First-principles data

PET-OMAD-S (machine-learned potential) run on Ba3 Nb2 O12 Sr1 Zr2 (No. 107) finished: volume per atom = 14.0 Å3/atom
PBE run on Hf1 Mo1 S5 (No. 107) finished: volume per atom = 35.0 Å3/atom
SevenNet-l3i5 (machine-learned potential) run on LiMnNbO4 (P4322) finished: volume per atom = 12.1 Å3/atom
BLYP run on Al4P3As (R3m) finished: volume per atom = 22.6 Å3/atom
rigid-ion Morse (force field) run on Ba2ZrTiO6 (P4/mmm), -2% biaxial strain in the (110) plane finished: volume per atom = 13.5 Å3/atom
PBE+D3(BJ) run on ordered SnS₁.₇₅Se₀.₂₅ (No. 156), +1.5% uniaxial strain along [0001] finished: volume per atom = 23.2 Å3/atom
PBE run on As7 Ga3 In4 (No. 160), R3m order with 29% unlike pairs finished: volume per atom = 27.1 Å3/atom
PBE run on Li8 O6 Ti1 (No. 148) finished: volume per atom = 8.4 Å3/atom
SevenNet-l3i5 (machine-learned potential) run on Ca2 O6 Sn1 Te1 (No. 12), +1.5% biaxial strain in the (001) plane finished: volume per atom = 13.9 Å3/atom
PBEsol run on AlBP2 (P-4m2) finished: volume per atom = 15.7 Å3/atom
WC run on VFe2Al (Fm-3m), +1% biaxial strain in the (110) plane finished: volume per atom = 11.5 Å3/atom
PET-OMat-S (machine-learned potential) run on Hg4 S1 Se1 Te2 (No. 8) finished: volume per atom = 32.9 Å3/atom
PET-OMat-S (machine-learned potential) run on Co1 Cu1 Ni2 (No. 187) finished: volume per atom = 11.0 Å3/atom
LDA run on magnesium phosphide (Mg₃P₂) (No. 224) finished: volume per atom = 21.3 Å3/atom [observed: volume 20.75 Å³/atom (diffraction)]
PBEsol run on ordered Sn₀.₂₅Ge₀.₇₅ (No. 156) finished: volume per atom = 25.7 Å3/atom
PET-OMAD-S (machine-learned potential) run on Ge1 Mo1 Si3 Ta1 (No. 38), +0.75% biaxial strain in the (001) plane finished: volume per atom = 14.4 Å3/atom